Simulation summary

Task: estimate the HSE result for delta-Ga₂O₃ (at p = 4.5 GPa).
Answer: calculated lowest direct band-gap energy E_dir 4.633 eV
When Ga2O3 (β, C2/m) at ambient pressure is measured, the smallest direct gap is 4.9 eV (ARPES).

Task: estimate the HSE result for Ag1 Cs1 Rb1 Sb1 in Ama2, no. 40.
Answer: calculated band gap 1.8 eV

Task: estimate the GGA-PBEsol result for C1 Ge8 Pb1 in R3m, no. 160 (remark: doubtful).
Answer: near-Fermi-level density of states (DOS, window half-width ≈ 0.2 eV) 0.154 states/eV per atom

Q: What does r²SCAN give for Ga1 Si1 Ti1 in Cmcm, no. 63 (+1.6% [010] uniaxial strain)?
A: The unit-cell parameter a is 3.630 Å, the unit-cell parameter b is 13.81 Å, the unit-cell edge length c is 3.613 Å, the theoretical density is 5.344 g cm⁻³, the average nearest-neighbour interatomic distance is 2.542 Å and the shortest center-to-vertex distance in the Si coordination polyhedron is 2.464 Å.

Task: estimate the MACE-MPA-0 (machine-learned potential) result for Al2 Ir1 Ru3 Ta2 in P4mm, no. 99.
Answer: GH 99.39 GPa, Young's modulus (Voigt–Reuss–Hill average) 264.6 GPa, c11 346.7 GPa, c12 185.4 GPa, c13 225.3 GPa and c33 402.3 GPa

Q: What does GGA-PBEsol give for FrLuSe2 in R-3m (+0.8% biaxial strain in the (10-10) plane)?
A: The minimum optical phonon frequency ω_min at the Γ point (imaginary modes negative) is 42.90 cm^-1, the orientationally averaged electronic relative permittivity εr,∞ is 6.226 and the direction-averaged n(0) is 2.495.

Task: estimate the r²SCAN result for Au1 B4 Ba2 Ir2 Rh1 in C222, no. 21.
Answer: V/N 18 Å3/atom

Q: What does HSE give for Au1 Co1 Ta1 in P6₃/mmc, no. 194?
A: The formation energy per atom is 0.3 eV per atom.

Task: estimate the TASK result for Sr2ZnPAs in P21/m.
Answer: directionally averaged hole effective mass (harmonic mean) 0.299 m0

Q: What does GGA-PBEsol give for SrMg in Pm-3m?
A: The V/N is 35 Å3/atom.

Q: What does GGA-PBEsol give for Ge4 S6 Se1 Te1 in R3m, no. 160?
A: The minimum optical phonon frequency ω_min at the Γ point (imaginary modes negative) is 54.86 cm^-1.

Q: What does MACE-MPA-0 (machine-learned potential) give for Cu1 In1 Ni1 Pd1 in I-4m2, no. 119?
A: The c44 is 72.35 GPa, the νH is 0.358, the longitudinal sound velocity vl (polycrystalline) is 4.407 km s⁻¹, the transverse acoustic velocity vT in polycrystalline form is 2.071 km s⁻¹ and the elastic-constant Debye temperature TD is 283.6 K.

Task: estimate the GGA-PBEsol result for MoSi2-type Au₂Al (+0.5% isotropic strain within the (001) plane).
Answer: near-Fermi-level density of states (DOS, window half-width ≈ 0.2 eV) 0.244 states/eV per atom, mean carrier speed at the Fermi energy 11.45 10⁵ m/s, strain energy 0.376 meV/atom and half-trace of the in-plane stress tensor (compression negative) 0.719 GPa

Q: What does r²SCAN give for Co1 Pt1 Si2 in Pmc2₁, no. 26?
A: The ρ(300 K) is 26 micro-ohm cm.

Q: What does PET-MAD-S 1.6 (machine-learned potential) give for Ba2Cu2STeSe in Cm (remark: without LO-TO splitting)?
A: The highest-frequency Γ mode without LO–TO splitting is 264 cm^-1.

Q: What does OFR2 give for Au1 C2 P1 Ta4 in P-6m2, no. 187?
A: The formation energy per atom is -0.7 eV per atom.

Task: estimate the r²SCAN+D3(BJ)-ATM result for O3 Ru1 Sr1 in Imma, no. 74.
Answer: V/N 12 Å3/atom
In experiments on O3 Ru1 Sr1 (Pnma), the volume is 12.08 Å³/atom (diffraction).

Q: What does r²SCAN give for Al1 Co2 Ni1 in P4/mmm, no. 123 (at p = 3 GPa)?
A: The net magnetization is 0.8 μB/atom.

Task: estimate the r²SCAN+D3(BJ) result for O5 P1 Ta1 in P4/nmm, no. 129 (using the TaSbO₅ cell parameters).
Answer: low-frequency dielectric constant 22

Task: estimate the PET-OMat-S (machine-learned potential) result for Mg1 Rh3 V2 in P4/mmm, no. 123.
Answer: minimum optical phonon frequency ω_min at the Γ point (imaginary modes negative) 83.91 cm^-1

Task: estimate the HSE result for Pt3 Rh1 in Pmmm, no. 47.
Answer: near-Fermi-level density of states (DOS, window half-width ≈ 0.2 eV) 1.327 states/eV per atom and mean carrier speed at the Fermi energy 3.728 10⁵ m/s

Q: What does HISS give for CsNaK2I4 in P2/m?
A: The calculated lowest direct band-gap energy E_dir is 4.938 eV, the directionally averaged hole effective mass (harmonic mean) is 1.098 m0, the GH is 5.69 GPa, the Young's modulus (Voigt–Reuss–Hill average) is 14.66 GPa, the νH is 0.288 and the longitudinal sound velocity vl (polycrystalline) is 2.389 km s⁻¹.

Q: What does r²SCAN+D4 give for CH₄ in I-43m, no. 217 (remark: doubtful: the pseudopotential, basis or grid may have caused an error)?
A: The V/N is 9 Å3/atom.

Task: estimate the PET-OMat-S+D3(BJ) (machine-learned potential) result for Al1 N4 Sc3 in I4/mmm, no. 139.
Answer: V/N 11 Å3/atom

Q: What does LDA give for Lu2 S2 Te1 in P-3m1, no. 164?
A: The V/N is 24 Å3/atom.

Q: What does r²SCAN give for Cu1 Rh3 in P4/mmm, no. 123 (using the IrRh₃ cell parameters)?
A: The average nearest-neighbour interatomic distance is 2.693 Å and the average distance from the Cu site to its 12 nearest neighbors is 2.696 Å.

Q: What does r²SCAN give for As2 B5 N3 in Amm2, no. 38?
A: The formation energy per atom is -0.3 eV per atom.

Task: estimate the r²SCAN result for Bi6 Ca1 Pt5 in R32, no. 155.
Answer: V/N 25 Å3/atom

Q: What does HSEsol give for Al2 In1 N3 in Imm2, no. 44 (+0.5% isotropic strain within the (010) plane)?
A: The calculated lowest direct band-gap energy E_dir is 2.943 eV.

Q: What does GGA-PBEsol give for Br6 Sc1 Sn1 Tl1 in P312, no. 149 (+0.75% [1-100] uniaxial strain)?
A: The V/N is 35 Å3/atom.

Task: estimate the HSE result for chalcopyrite CuInSe₂ (under uniaxial strain of +1.6% in the [110] direction, other dimensions fixed).
Answer: calculated lowest direct band-gap energy E_dir 0.715 eV
In experiments on unstrained CuInSe2 (chalcopyrite, I-42d), the band gap is 0.98 eV.

Q: What does GGA-PBEsol give for Ag3 Au1 in I4/mmm, no. 139?
A: The V/N is 17 Å3/atom.